Simulation summary

Lu₄RuIr (space group P4/mmm, no. 123) / r2SCAN meta-GGA / density: 11.88 g/cm³ / energy above competing phases: 74 meV/atom / cohesive energy: 5.69 eV/atom / states at Fermi level: 0.44 per eV per atom
Hf₂CSb₂ (space group P3̄m1, no. 164) / r2SCAN+rVV10 / highest plasma frequency of any direction: 6.62 eV / mean plasma frequency within the layers: 6.62 eV
Mg₂ZnBN₃ (space group Pmmm, no. 47) / r2SCAN+rVV10 with independent particles and HSE06's gap, at long wavelengths / long-wave birefringence by independent particles: 0.248 / long-wave refractive index by independent particles: 2.00
NiSiP2 (space group P-4m2) / r2SCAN meta-GGA / density: 3.70 g/cm³ / cohesive energy: 4.34 eV/atom / states at Fermi level: 0.396 per eV per atom
Ac₂BiPo (space group R3̄m, no. 166) / r2SCAN meta-GGA / magnetic moment: 0.00 μB/atom
zirconium sulfocarbide MAX phase / r2SCAN meta-GGA / volume: 15.5 Å³/atom [expt.: volume 15.12 Å³/atom (diffraction)]
potassium iodate (space group P4̄2₁c, no. 114) / r2SCAN meta-GGA / volume: 17.9 Å³/atom [expt.: KIO3 (P1): volume 17.78 Å³/atom (diffraction)]
Li4TiAlB4 (space group R-3m) / r2SCAN meta-GGA / formation energy: -0.42 eV/atom
CoSCl₈ (space group I2₁2₁2₁, no. 24) / time-dependent LDA / main peak of electron energy loss by TDDFT: 22.9 eV
uranyl sulphate (space group P4₂/m, no. 84) / r2SCAN meta-GGA / density: 4.78 g/cm³ / energy above competing phases: 34 meV/atom [expt.: UO2(SO4) (phase not stated): density 5.24 g/cm³]
ThBeSi (space group I41md) / r2SCAN+rVV10 / volume: 19.1 Å³/atom
CaCu5-type YCu₅ / r2SCAN meta-GGA / density: 7.74 g/cm³ / energy above competing phases: -34 meV/atom / cohesive energy: 4.13 eV/atom / states at Fermi level: 0.47 per eV per atom
potarite (PdHg) (space group P4/mmm) / phonons alone in r2SCAN, at 300 K / mean free path of electrons at 300 K in r2SCAN: 30.4 nm
Al₄As₂O₉ (space group P3̄c1, no. 165) / r2SCAN meta-GGA / holes' distance to the next band at their edge: 0.20 eV / electrons' least distance to the next band, among the states near their edge: 0.00 eV / holes' least distance to the next band, among the states near their edge: 0.00 eV / distance from the electrons' edge to the other spin's: 0.00 eV / distance from the holes' edge to the other spin's: 0.00 eV
platinum(IV) selenide (space group P6₃mc, no. 186) / r2SCAN+rVV10 / magnetic moment: 0.00 μB/atom
La₂Th (space group I4/mmm, no. 139) / isotropic Eliashberg theory in PBEsol / superconducting temperature by isotropic Eliashberg theory: 2.5 K